Computed values

Q: What does DFT-PBE give for Co2Ru [C2/m, No. 12]?
A: The magnetic moment per atom is 0.9 Bohr magnetons per atom.

Task: estimate the PBE+U result for B2C2Eu [P42/mmc, No. 131].
Answer: magnetic moment per atom 1.4 Bohr magnetons per atom

Experiment gives BaO3Ru (Pm-3m) a saturation moment per atom of 0.16 μB (3C cubic perovskite).
Task: estimate the DFT-PBEsol result for 3C-BaO3Ru (remark: doubtful).
Answer: magnetic moment per atom 0.2 Bohr magnetons per atom

Q: What does DFT (LDA) give for Mn2SSe [C2/m, No. 12] (+1.6% uniaxial deformation along [001])?
A: The magnetic moment per atom is 0.0 Bohr magnetons per atom.

Task: estimate the DFT-r2SCAN result for Cr2Cs2O7Sb2 [C2/m, No. 12].
Answer: magnetic moment per atom 0.0 Bohr magnetons per atom

Experimentally, NdFeNi4 (P6/mmm) at ambient pressure has a saturation moment per atom of 0.895 μB.
Task: estimate the DFT-PBEsol result for NdFeNi4 [P-6m2] (at 8 GPa).
Answer: magnetic moment per atom 1.0 Bohr magnetons per atom

Task: estimate the AM05 result for FeCoPt2 [I-4m2] (on the lattice of FeCoNi2).
Answer: magnetic moment per atom 1.0 Bohr magnetons per atom

Q: What does DFT-PBEsol give for NbO8TiV2 [Cmmm, No. 65] (-1% uniaxial deformation along [100])?
A: The magnetic moment per atom is 0.2 Bohr magnetons per atom.

Task: estimate the DFT-PBE result for zinc-blende MnTe (at a pressure of 3 GPa).
Answer: magnetic moment per atom 2.4 Bohr magnetons per atom

Q: What does DFT-r2SCAN give for Co3Au3Sn2 [R3m]?
A: The magnetic moment per atom is 0.6 Bohr magnetons per atom.

Task: estimate the r²SCAN+rVV10 result for Bi3Fe3S8 [R-3m, No. 166].
Answer: magnetic moment per atom 0.9 Bohr magnetons per atom

Task: estimate the DFT-r2SCAN result for AgCrF6Mn [P321, No. 150].
Answer: magnetic moment per atom 0.9 Bohr magnetons per atom

Task: estimate the DFT-PBEsol result for Al2MnPb2Re [P-4m2, No. 115] (constrained to the ReMnAl2Sn2 lattice).
Answer: magnetic moment per atom 0.4 Bohr magnetons per atom

Task: estimate the optB88-vdW result for FeCo3 [Pm-3m].
Answer: magnetic moment per atom 1.8 Bohr magnetons per atom

Experiment gives unstrained Cu2MnSn (Fm-3m) a saturation moment per atom of 1.02 μB.
Task: estimate the WC result for Cu2MnSn [Cmcm] (-0.75% biaxial strain in the (100) plane).
Answer: magnetic moment per atom 0.9 Bohr magnetons per atom

Q: What does WC give for Fe2NiPt [Pmmm, No. 47] ((010) in-plane biaxial strain of +1.6%)?
A: The magnetic moment per atom is 1.6 Bohr magnetons per atom.